First-principles data

Within PET-MAD-S 1.6 (machine-learned potential), Ta3VS10 (space group #81) is found to have a mean atomic volume of 23.0 Å^3/atom.
Sn2TiSe3Te3 (space group #156) was studied in optB88-vdW, where its enthalpy of formation equals -0.41 eV per atom.
Within PET-MAD-S 1.6+D3(BJ) (machine-learned potential), hafnium oxysulfide (HfOS) (space group #198) ((001)-plane biaxial strain: +1.5%) is found to have an E_strain of 5.279 meV atom⁻¹ and an avg. in-plane stress (+ = tension) of 3.706 GPa.
Bi2WO6 (space group Cmce) was studied in HSE06@PBE, where its calculated energy gap equals 1.84 eV.
MgZn4CdO6 (space group #156) was studied in RPBE, where its calculated E_g (direct) equals 0.604 eV.
SbBP2 (space group #156) was studied in SCAN, where its electronic density of states near the Fermi level (within about 0.4 eV) equals 0.249 states/eV per atom.
Within HSE06@PBE, Cd4Zn2SSe5 (space group #156) ((0001)-plane biaxial strain: -1.5%) is found to have a calculated E_g (direct) of 1.454 eV.
Within GFN1-xTB (tight binding), hexagonal gallium phosphide (biaxially strained by +4.5% in the (11-20) plane, cell otherwise fixed) is found to have a lowest zone-center optical phonon frequency (negative if imaginary) of 75.84 cm-1.
In the lab, NiSi (P213) shows a bulk modulus of 161 GPa (powder, diamond anvil cell XRD at room temperature). B20 nickel monosilicide was studied in PET-OMat-S (machine-learned potential), where its bulk modulus B equals 180 GPa.
HfTi2N3 (space group #164) was studied in GGA-PBEsol, where its electronic density of states near the Fermi level (within about 0.2 eV) equals 0.346 states/eV per atom.
Within PET-OMat-S+D3(BJ) (machine-learned potential), Si3Ge3N8 (space group #146) is found to have a G_H of 121.4 GPa, a Hill-averaged Young's modulus of 308.5 GPa, a C11 of 414.5 GPa, a C12 of 139.0 GPa, a C13 of 114.4 GPa and a C33 of 452.5 GPa.
Within GFN1-xTB (tight binding), Ga4AlP5 (space group #8) is found to have a Θ_D (elastic) of 396.7 K.